Simulation summary

* (10-10)-oriented wurtzite zinc oxide surface in P6<sub>3</sub>mc, 11.2-Å-thick slab: HSE06@PBE ionization potential 7.24 eV [observed: ionisation energy 7.82 eV ((10-10) face)]